Calculated properties

BaCa6O(AsO4)4 [R-3m] by r2SCAN => hole effective mass m_h* in the (001) plane 9.0 mₑ
Mn₂FeO₄ [#12] by r2SCAN+U => principal EFG component V_zz at the Fe site -1.00 ×10²¹ V/m², iron electric field gradient (EFG) asymmetry parameter 0.11
FeRh₃Pt₂ [#123] by r2SCAN => calculated energy gap including spin-orbit interaction 0.00 eV
SrCuF₄ [#36] by r2SCAN => volume 14 Å³ per atom [measured: SrCuF4 (I4/mcm): volume 14.16 Å³/atom (diffraction)]
Y₃IrO₆ [#148] by r2SCAN => per-atom electron population of the occupied Y(4d) states 1.2, occupied Y 4d band center relative to the valence band maximum -4.60 eV, per-atom electron population of the occupied Ir(5d) states 7.1, occupied Ir 5d band center relative to the valence band maximum -2.64 eV, per-atom electron population of the occupied O(2p) states 4.9, occupied O 2p band center relative to the valence band maximum -4.19 eV
Sc₅Al₃ [#123] by r2SCAN => ΔH_f -0.4 eV/atom
La₄Cu₂ZnMoO₁₂ [#12] by r2SCAN => electron density-of-states effective mass 16 mₑ, effective density of states in the conduction band at room temperature 1.6e+21 cm^-3, CB1–CB2 separation within the CBM spin channel 0.01 eV, effective hole mass 10 mₑ, hole density-of-states effective mass 9.5 mₑ, N_V (300 K) 7.3e+20 cm^-3
AgRhS₂ [#160] by r2SCAN => volume 18 Å³ per atom